Simulation summary

compound  symmetry  system  theory  remark  result  observed
Pb7S2Se5  R-3m  -  HSE06  -  calculated band gap 0.89 eV  -
rhombohedral Bi2SeTe2  R-3m  -  r²SCAN+rVV10  doubtful: it includes the strain energy of another functional's geometry  formation energy -0.34 eV per atom  formation enthalpy = -101.6 kJ/mol, or -0.2106 eV/atom (powder, 298 K, EMF of concentration cells)
hexagonal MoSeTe  P-6m2  +0.75% (0001) biaxial strain  r2SCAN  -  hole mass (harmonic mean over directions) 0.913 m_e  -
Au2Cu2InAl  P-6m2  on the lattice of Co2Cu2InAl  PBE  -  calculated band gap 0.00 eV  -
trigonal Al2BN3  P3m1  8 GPa  vdW-DF-cx  -  hole mass (harmonic mean over directions) 0.837 m_e  -
GaVO4  Cmmm  -  MACE-MPA-0+D3(BJ) (machine-learned potential)  -  shear modulus (Hill average) 84.99 GPa; Young's modulus (Hill average) 221.9 GPa; Poisson's ratio (Hill average) 0.305; longitudinal speed of sound in a polycrystal 7.750 km/s; transverse speed of sound in a polycrystal 4.102 km/s; elastic Debye temperature 631.1 K  -
Mn5Ge2Si  Pbam  -  PBE  -  volume 12.4 Å³ per atom  -
V2TaTiC4  P2/c  +1.5% biaxial strain in the (100) plane  PET-OMAD-S (machine-learned potential)  -  energy relative to the unstrained cell 6.267 meV/atom; mean in-plane stress, positive in tension 7.011 GPa  -